Computed values

When monoclinic Ga2In2AsSb3 (Pm) is calculated with MS2, the volume is 29.8 Å³ per atom.
When orthorhombic MoYN3 (Ama2) is calculated with r2SCAN, the volume is 14.6 Å³ per atom.
We ran PBEsol on orthorhombic Zn2BeTe3 (Cmc21) and found that its volume is 25.8 Å³ per atom.
We ran HSE06 on tetragonal CuVAs (P4/nmm) and found that its volume is 14.1 Å³ per atom.
We ran PBEsol on hexagonal CuPdSr2As2 (P-6m2) and found that its volume is 22.4 Å³ per atom.
When orthorhombic Mg3O2Se (Immm) is calculated with r2SCAN+D3(BJ), the volume is 12.9 Å³ per atom.
We ran r2SCAN+SOC on tetragonal CuAgV3 (I4mm) and found that its volume is 13.6 Å³ per atom.
When chalcopyrite CdSiAs2 is calculated with PBEsol, the volume is 23.7 Å³ per atom.
We ran HSE06 on orthorhombic ZnGeN2 (Pna21) and found that its volume is 11.4 Å³ per atom. As measured, it has a volume of 11.40 Å³/atom (diffraction).
When rhombohedral SnSi7 (R3) ((0001) in-plane biaxial strain of +1.5%) is calculated with SCAN0, the volume is 19.7 Å³ per atom.
We ran optB88-vdW on Ir2CuAl6 (P-3m1) and found that its volume is 17.0 Å³ per atom.
We ran MACE-MPA-0 (machine-learned potential) on tetragonal Sb2O2Se (I4/mmm) and found that its volume is 17.5 Å³ per atom.